Calculated properties

In experiments on K4ZnP2 (R-3m), the volume is 34.53 Å³/atom (diffraction). Calculations on K4ZnP2 (R-3m, #166) with PET-OMat-S (machine-learned potential) yield an atomic volume of 34.9 Å³ per atom.